SiTe (C2), under uniaxial strain of +1% in the [100] direction, other dimensions fixed by DFT (LDA) (remark: doubtful: the gap is so narrow that the bands may be crossed or inverted) => calculated band gap 0.07 eV; vs experiment: unstrained SiTe (amorphous): optical gap 1.24 eV (mobility edge to mobility edge transition, pump-probe reflectivity)
HfTa4C3N (Cm) by rev-vdW-DF2 => calculated band gap 0.00 eV
ZrTi2Ta6 (C2/m) by hybrid DFT (HSE06) => calculated band gap 0.00 eV
ZrMo3S2Te6 (P3m1), in the TiMo3S2Te6 lattice by MS-PBEl => calculated band gap 0.00 eV
Nb2TaMo (Fm-3m) by DFT (PBEsol) => calculated band gap 0.00 eV
C12H8AgN5O3 (C2) by HISS+SOC => calculated band gap 4.03 eV
ScSbRu2O6 (C2/m) by DFT (PBEsol) => calculated band gap 0.00 eV
Fe2PtPd3Ni2 (Pmmm) by DFT (r2SCAN) => calculated band gap 0.00 eV
N (P63/mmc) by DD-PBE0 => calculated band gap 14.47 eV; vs experiment: N2 (Pa-3): optical gap 8.5 eV (film, 6 K, VUV absorption)
MgSn2As2 (Cmc21), under uniaxial strain of +2% in the [100] direction, other dimensions fixed by hybrid DFT (HSE06) => calculated band gap 0.00 eV
Nb2Pd (Fmmm) by rVV10 => calculated band gap 0.00 eV
ilmenite CdSnO3 by DFT (PBEsol) => calculated band gap 1.04 eV; vs experiment: band gap 3.07 eV (ilmenite)
TiTa6Nb2 (P-3m1) by hybrid DFT (HSE06) => calculated band gap 0.00 eV
Fe2Si (P-3m1), (0001) in-plane biaxial strain of +1%, no out-of-plane cell relaxation by MS1 (remark: doubtful) => calculated band gap 0.00 eV
CaSn2Bi2 (P63/mmc) by hybrid DFT (HSE06) => calculated band gap 0.00 eV
Zr5MoSi4 (P4/m) by SCAN => calculated band gap 0.00 eV
Fe2PtCoNi4 (P4/mmm) by DFT (PBEsol) => calculated band gap 0.00 eV
Sr2HfPtO6 (C2/m), at 20 GPa by HSE03 => calculated band gap 3.56 eV
CeNiHg (P-62m) by r2SCAN+rVV10 => calculated band gap 0.00 eV
La3Rh2ZnGa2 (Ima2) by hybrid DFT (HSE06) => calculated band gap 0.00 eV
CaSnTe2 (P4/mmm) by DFT (LDA) (remark: doubtful) => calculated band gap 0.19 eV
Fe2Sn (P-3m1), NM calculation by hybrid DFT (HSE06) (remark: doubtful) => calculated band gap 0.93 eV
La2PbI2 (R-3m), (001)-plane biaxial strain: -0.5% by rev-vdW-DF2 => calculated band gap 0.23 eV
Ti2PdSb3 (P-4m2) by HSE12s => calculated band gap 0.00 eV